Computed values

| crystal | space group | case | method | remark | computed band gap [eV] | experiment |
|---|---|---|---|---|---|---|
| perovskite barium zirconium sulfide | - | after r2SCAN+rVV10 structural relaxation | QSGW with the vertex | - | 2.2 | band gap = 1.78 eV (powder, diffuse reflectance) |
| Cl₃CsIn | #87 | after r2SCAN+rVV10 structural relaxation | PBE0 | - | 3.2 | optical gap = 2.9 eV (charge-ordered distorted double perovskite, 300 K, optical absorbance in diamond anvil cell) |
| AsCeRh | #62 | - | r2SCANh | - | 0.0 | - |
| OS₆Sn₂Sr₂Zn | #113 | - | PBE+D3 | - | 1.9 | band gap = 3.52 eV |
| wakefieldite (yttrium orthovanadate) | - | based on the r2SCAN crystal structure | HSE | - | 4.5 | band gap = 3.8 eV |
| Na2CdGe2S6 | Cc | on the r2SCAN structure | DD-r2SCANH with spin-orbit coupling | - | 4.2 | - |
| La3CuGeSe7 | P63 | - | r2SCANh | - | 2.2 | band gap = 2.0 eV (hexagonal, approximate value) |
| MoO₇SeZn₂ | #4 | - | HSEsol | - | 5.4 | - |
| Ge₂MnNa₂Se₆ | #140 | after r2SCAN+rVV10 structural relaxation | r2SCANh | - | 2.3 | optical gap = 1.93 eV (an indirect gap, at an unstated temperature, by UV-vis-NIR spectroscopy) |
| CdS₄Tm₂ | #227 | based on the r2SCAN crystal structure | G0W0@HSE06 | 4f levels left out | 3.0 | optical gap = 2.4 eV (spinel, approximate, optical absorption) |
| A-type lanthana | - | - | B3LYP | - | 5.7 | band gap = 6.0 eV (indirect, approximate) |
| cubic cadmium fluoride | - | - | HSE | - | 5.1 | band gap = 8.0 eV (approximate value) |
| Li₂GeO₃ (lithium metagermanate) | #36 | - | PBE0 | - | 6.5 | optical gap = 6.0 eV |
| Cs2CO3 | P21/c | - | r2SCAN0 | - | 6.1 | - |
| AgSbO₃ (silver antimonate) | #227 | based on the r2SCAN crystal structure | B3LYP | - | 2.4 | band gap = 2.3 eV (powder, spectroscopic ellipsometry) |
| Cs₂HgSe₂ | #55 | after r2SCAN+rVV10 structural relaxation | r2SCANh | - | 2.9 | band gap = 2.9 eV (powder, diffuse reflectance) |